DFT results

r2SCAN+SOC predicts that ordered LaSb0.2P0.8 (Immm, orthorhombic) has an E_f of -1.7 eV per atom.
PET-OMat-S (machine-learned potential) gives L10 FePt (P4/mmm) a lowest zone-centre optic mode frequency (negative when imaginary) of 155.0 cm^-1.
In the lab, Mg2BiPO6 (Pnma) shows a volume of 12.25 Å³/atom (diffraction). DFT (PBEsol) gives Mg2BiPO6 (Cmcm, orthorhombic) a volume of 12 A^3/atom.
HSE06 hybrid DFT gives TaZn3 (P4/mmm, tetragonal) a density of states within about 0.2 eV of the Fermi energy of 0.203 states/eV per atom, a shear modulus (VRH average) of 65.51 GPa, a Young's modulus (Voigt–Reuss–Hill average) of 165.9 GPa, an elastic stiffness coefficient c11 of 225.3 GPa, an elastic stiffness coefficient c12 of 67.49 GPa and an elastic stiffness coefficient c13 of 91.26 GPa.
DFT (PBEsol) gives K2MgSiS4 (I-42m, tetragonal) a Debye temperature from elastic constants of 301.7 K.
HISS gives Sc2AuIn (P4/mmm, tetragonal) (at 1 GPa) (remark: doubtful) a mean Fermi velocity ⟨vF⟩ of 6.909 10⁵ m/s.
DFT (PBEsol) predicts that Pt2Cu (P63/mmc) has a ρ × λ parallel to the c axis of 7.229 10⁻¹⁶ Ω m².
In experiments on AlYO3 (orthorhombic distorted perovskite (Pbnm), Pnma), the electronic permittivity is 3.677 (single crystal, along a, 300 K, spectroscopic ellipsometry). In experiments on AlYO3 (perovskite), the refractive index is 1.94 (emission peak 347 nm). DFT (PBEsol) gives AlYO3 (P2_1/m, monoclinic) a lowest zone-centre optic mode frequency (negative when imaginary) of -285.8 cm^-1, an average high-frequency dielectric constant of 3.668 and a directionally averaged long-wavelength refractive index of 1.915.
r2SCAN meta-GGA predicts that Ba2AgCuAl6 (R-3m, rhombohedral) has a volume of 24 A^3/atom.
DFT (PBEsol) predicts that PbSiGe6 (I-4, tetragonal) (+3% biaxial strain in the (001) plane, other dimensions held) has a lowest zone-centre optic mode frequency (negative when imaginary) of 58.67 cm^-1.
DFT (PBEsol) gives In3AlNP3 (Cm) (+1.8% shear strain between [001] and [010]) a lowest zone-centre optic mode frequency (negative when imaginary) of 53.30 cm^-1.
r2SCAN+rVV10 gives Ni2CuAgC8N8 (Amm2, orthorhombic) a volume of 15 A^3/atom.